## PtCo7Fe8 in P4/mmm
SevenNet-l3i5 (machine-learned potential) results
lowest optical phonon at the zone centre (negative if imaginary): 46.33 cm⁻¹

## MgAlPO5 in P21/c, +3.38% shear strain between [010] and [001]
DFT-HSE06 results
calculated smallest direct gap: 7.034 eV

## Al2NP in P3m1
DFT-PBE results
remark: without LO-TO splitting
highest zone-center phonon: 631 cm-1

## HfSSe in P3m1, +3% [0001] uniaxial strain
GW (G0W0 from PBE) results
calculated band gap: 1.27 eV

## Al5CuCrW in P4/mmm
DFT-PBEsol results
remark: doubtful: it includes the strain energy of another functional's geometry
formation energy: -0.12 eV/atom

## W4Ta2HfN7 in C2/m
SevenNet-0 (machine-learned potential) results
remark: without LO-TO splitting
highest zone-center phonon: 573 cm-1

## HgPb3Se4 in R-3m
GFN1-xTB (tight binding) results
remark: without LO-TO splitting
highest zone-center phonon: 201 cm-1

## GaScO3 in C2/c
DFT-PBEsol results
volume: 12.5 Å³/atom

## AlFeF5 in Immm, +2.25% [010] uniaxial strain
DFT-PBEsol results
volume: 12.1 Å³/atom
measured: unstrained AlFeF5 (Immm): volume = 11.71 Å³/atom (diffraction)

## Zn2SnGeO6 in R3, +2.25% biaxial strain in the (0001) plane
MACE-MPA-0 (machine-learned potential) results
volume: 11.5 Å³/atom

## ordered Sc0.5In0.5N in R-3m, biaxial ε_∥ = -1%, (0001) plane
DFT-PBE results
volume: 12.1 Å³/atom

## Ru2CoNiSi8 in Cm, -3% uniaxial strain along [001]
DFT-r2SCAN results
volume: 13.4 Å³/atom

## CSi7 in R3
DFT-PBEsol results
volume: 15.6 Å³/atom

## trigonal Bi2Pt in P31m, biaxial ε_∥ = -1.2%, (0001) plane
DFT-PBE results
volume: 26.9 Å³/atom
measured: unstrained Bi2Pt (Pa-3): volume = 25.08 Å³/atom (diffraction)

## AlGa2PAs2 in P3m1
DFT-r2SCAN results
lattice constant a: 3.961 Å
lattice constant c: 9.700 Å
density: 4.375 g/cm³
mean distance to the nearest neighbour: 2.410 Å
shortest distance from Ga to its first shell of neighbours: 2.373 Å
longest distance from Ga to its first shell of neighbours: 2.447 Å

## wurtzite InP in P63mc, +1.6% uniaxial strain along [1-100]
GW (G0W0 from PBEsol) results
calculated band gap: 1.12 eV
measured: InP (P63mc): band gap = 1.42 eV (nanostructure, 300 K, photoluminescence)

## rock-salt ZrN in Fm-3m
DFT-PBEsol results
density: 7.409 g/cm³
mean distance to the nearest neighbour: 2.276 Å
lattice constant a: 4.552 Å
mean distance from the Zr site to its 6 nearest neighbours: 2.276 Å
measured: density = 7.29 g/cm³, a = 4.61 Å (rock salt)

## zinc-blende Si0.5Ge0.5, shear strain of +3.6% between the [110] and [001] directions
PBE0 results
calculated band gap: 1.60 eV
measured: Si0.5Ge0.5 (alloy, amorphous): optical gap = 1.43 eV (film, hydrogenated a-Si,Ge:H, about 50 at.% Ge, magnetron sputtered, Tauc plot)

## vacancy-ordered double perovskite SnCs2Cl6, +2% biaxial (001) strain at constant perpendicular cell length
DFT-PBEsol results
energy relative to the unstrained cell: 1.946 meV/atom
mean in-plane stress, positive in tension: 0.464 GPa

## SnSrLi2S4 in I-42m, -1.2% [100] uniaxial strain
CHGNet 0.3.0 (machine-learned potential) results
volume: 22.5 Å³/atom
measured: unstrained SnSrLi2S4 (I-42m): volume = 21.94 Å³/atom (296 K, diffraction)

## Nb3CN2 in Pmmn, -3% biaxial strain in the (001) plane, other dimensions held
DFT-PBE results
density of states within about 0.4 eV of the Fermi level: 0.426 states/eV per atom
energy relative to the unstrained cell: 47.80 meV/atom
mean in-plane stress, positive in tension: -24.89 GPa

## PbGe5C2 in P3m1, under 1.5 GPa pressure
rev-vdW-DF2 results
volume: 18.5 Å³/atom

## Co3Fe5B4 in Cm, biaxial ε_∥ = -0.8%, (010) plane
MACE-MPA-0 (machine-learned potential) results
energy relative to the unstrained cell: 1.717 meV/atom
mean in-plane stress, positive in tension: -3.919 GPa

## MoVNb2Ta2N6 in P-6, +2% [0001] uniaxial strain
DFT-r2SCAN results
density of states within about 0.4 eV of the Fermi level: 0.346 states/eV per atom
energy relative to the unstrained cell: 7.285 meV/atom
uniaxial stress, positive in tension: 10.50 GPa

## ordered Zr0.8Ti0.2N in C2/m, biaxial ε_∥ = -1.5%, (001) plane
PET-OMat-S (machine-learned potential) results
volume: 11.5 Å³/atom

## Ga2In4Sb3As3 in P-4m2, +1% [110] uniaxial strain
DFT-PBE results
mean transverse strain: -0.350 %

## AlCu2Ir in Cmmm
SevenNet-l3i5 (machine-learned potential) results
lowest optical phonon at the zone centre (negative if imaginary): 71.02 cm⁻¹

## Ga4Cu3Ba in P4/mmm
DFT (LDA) results
density of states within about 0.2 eV of the Fermi level: 0.448 states/eV per atom

## antiperovskite SnCa3O in Pm-3m
DFT (LDA) results
lowest optical phonon at the zone centre (negative if imaginary): 119.5 cm⁻¹

## CaB2VO6 in P-1
PBE+U results
formation energy: -2.92 eV/atom

## Re2NbHf in C2/m
SCAN results
remark: doubtful: it includes the strain energy of another functional's geometry
formation energy: -0.21 eV/atom

## CoFeB2 in Amm2
DFT-PBE results
density of states within about 0.2 eV of the Fermi level: 0.630 states/eV per atom
mean Fermi velocity: 2.050 10⁵ m/s
spin polarisation near the Fermi level: -30.33 %
largest spin moment on one atom: 0.981 μB